Calculated properties

r²SCAN gives Bi$_{2}$SbS$_{4}$ in Imma (-2% uniaxial strain along [100]) a distance from Bi to its farthest first-shell neighbor of 2.891 angstrom.

optB88-vdW predicts that Li$_{2}$Al$_{2}$SeS$_{3}$ in Amm2 (P1 order with 50% unlike pairs) (remark: doubtful: it includes the strain energy of another functional's geometry) has an E − E(C2 ordering) of 126.3 meV/atom.

HSE06+D3 gives NbOCl$_{2}$ in C2/m a mass density of 3.652 g/cm³, a mean NN distance of 2.187 angstrom, an a-axis lattice constant of 13.30 angstrom, a b lattice parameter of 3.812 angstrom, a unit cell dimension c of 6.687 angstrom and an angle between the a and c axes of the conventional cell of 105.4 °.

HSE06 gives MgHgPt3Si in R3m a V/N of 16.4 Å³ per atom.

PET-OMat-S (machine-learned potential) gives MAX-phase Ti$_{2}$AlN a formation energy of -1.20 eV per atom.

rVV10 gives Nb3VSe8 in P-6m2 a D(E) averaged from about 0.4 eV below to about 0.4 eV above E$_{F}$ of 0.681 states/eV per atom, a degree of spin polarisation around E$_{F}$ of -6.14 %, a shear modulus (VRH average) of 24.37 GPa, a Young's modulus E in the Hill approximation of 61.90 GPa, an elastic modulus C$_{11}$ of 129.8 GPa and an elastic modulus C$_{12}$ of 42.57 GPa.

GGA-PBEsol predicts that ScCo$_{2}$Ga$_{2}$ in I4/mmm (on the lattice of YCo2Ga2) has a D(E) averaged from about 0.2 eV below to about 0.2 eV above E$_{F}$ of 0.693 states/eV per atom.

r²SCAN gives Ga$_{3}$AlNP$_{3}$ in R3m a V/N of 18.1 Å³ per atom.

r²SCAN predicts that MnFePtCo in Imm2 (-3.6% uniaxial strain along [100]) has a D(E) averaged from about 0.4 eV below to about 0.4 eV above E$_{F}$ of 0.922 states/eV per atom and a largest local magnetic moment (spin contribution) of 3.362 Bohr magnetons.

r²SCAN predicts that γ-ZrH has a D(E) averaged from about 0.2 eV below to about 0.2 eV above E$_{F}$ of 0.436 states/eV per atom.

GGA-PBEsol predicts that LuCuSSe in C2/m (on the lattice of ScCuSSe) has a theoretical band gap of 0.70 eV.

Experimentally, Kr (solid) has a band gap of 11.6 eV (direct). DD-RSH-CAM predicts that Kr in P63/mmc has a theoretical band gap of 12.55 eV.

r²SCAN+D3(BJ) predicts that RhTeCl in C2/m has a hole eff. mass (directional harmonic avg.) of 1.212 m_e.

r²SCAN+SOC gives Hg2PoTe in P4/mmm (+3% uniaxial strain along [110]) (remark: doubtful) an E$_{strained}$ − E$_{unstrained}$ of 4.666 meV/atom.

rev-vdW-DF2 gives ReSn2S2Se4 in P3m1 a V/N of 23.1 Å³ per atom.

PET-OMat-S (machine-learned potential) gives CrFeB4 in P6/mmm a shear modulus (VRH average) of 139.0 GPa, a Young's modulus E in the Hill approximation of 351.6 GPa, an elastic modulus C$_{11}$ of 532.1 GPa, an elastic modulus C$_{12}$ of 205.6 GPa, an elastic modulus C$_{13}$ of 134.4 GPa and an elastic modulus C$_{33}$ of 319.6 GPa.

r²SCAN+D3(BJ)-ATM gives Hf5C4N in Immm a D(E) averaged from about 0.2 eV below to about 0.2 eV above E$_{F}$ of 0.132 states/eV per atom.

GGA-PBEsol gives In$_{6}$Al$_{2}$O in Fm-3m a mass density of 6.308 g/cm³, a mean NN distance of 2.552 angstrom, an a-axis lattice constant of 9.280 angstrom and an average In-site bond length (first coordination sphere) of 2.344 angstrom.

SevenNet-0 (machine-learned potential) predicts that SrHOI in P6$_{3}$mc has an elastic modulus C$_{44}$ of 8.29 GPa, a ν$_{H}$ of 0.316, a polycrystalline longitudinal sound velocity of 3.451 km/s, a speed of sound (shear waves, polycrystal) of 1.789 km/s and a Debye temperature (elastic) of 208.3 K.

r²SCAN gives Na$_{3}$TaF$_{8}$ in C2/c (+2% biaxial strain in the (100) plane, other dimensions held) a mean NN distance of 2.083 angstrom, a shortest F–neighbor distance in the first coordination shell of 1.999 angstrom and a distance from F to its farthest first-shell neighbor of 2.540 angstrom.

GGA-PBEsol gives CsRbV$_{2}$N$_{4}$ in F-43m (-1.2% biaxial strain in the (001) plane) a V/N of 17.4 Å³ per atom.

HISS predicts that C$_{4}$H$_{12}$Br$_{2}$CuN$_{20}$ in P4nc (on the lattice of C4H12Cl2CuN20) has a net magnetic moment μ of 0.03 μB per atom.

GGA-PBEsol predicts that In$_{6}$AlGaSb$_{8}$ in Amm2 has a theoretical band gap of 0.00 eV.

PET-OMat-S (machine-learned potential) predicts that ZrNi$_{2}$In$_{3}$ in P6/mmm has a formation energy of 0.00 eV per atom.

vdW-DF3-opt2 predicts that La$_{2}$Cr$_{2}$CSi$_{2}$ in I4/mmm (at 4 GPa) has a V/N of 17.1 Å³ per atom.

Measurements on unstrained PdCu3 (Fm-3m) find a band gap of 0 eV (a metal, no gap). r²SCAN gives L12 PdCu$_{3}$ in Pm-3m (-0.75% uniaxial strain along [110]) a theoretical band gap of 0.00 eV.

r²SCAN predicts that Li$_{2}$CaAsP in I4mm has a mass density of 2.944 g/cm³, a mean NN distance of 2.582 angstrom, an a-axis lattice constant of 4.121 angstrom, a unit cell dimension c of 10.62 angstrom and an average of the 16 shortest interatomic distances from the Ca site of 3.254 angstrom.

r²SCAN+D3(BJ) predicts that C$_{12}$H$_{12}$Br$_{2}$Cl$_{2}$CuN$_{2}$ in P-1 (-1.5% biaxial strain in the (001) plane) has a theoretical band gap of 1.29 eV.

r²SCAN+rVV10 gives SnGeSeTe in R3m (+1% uniaxial strain along [0001]) a V/N of 27.4 Å³ per atom.

r²SCAN predicts that Fr$_{2}$CuCl$_{5}$ in P4/mmm (-1.5% biaxial strain in the (001) plane) (remark: doubtful: the k-mesh, or the interpolation on it, may be too coarse) has a largest local magnetic moment (spin contribution) of 0.490 Bohr magnetons.

GGA-PBEsol predicts that Li$_{4}$Sr$_{4}$As$_{3}$P in Pm has a hole eff. mass (directional harmonic avg.) of 0.300 m_e.

When LaGaO3 (R-3c) at ambient pressure is measured, the volume is 11.91 Å³/atom (diffraction). HSE06 gives rhombohedral LaGaO$_{3}$ in R-3c (at 4.5 GPa) a V/N of 11.5 Å³ per atom.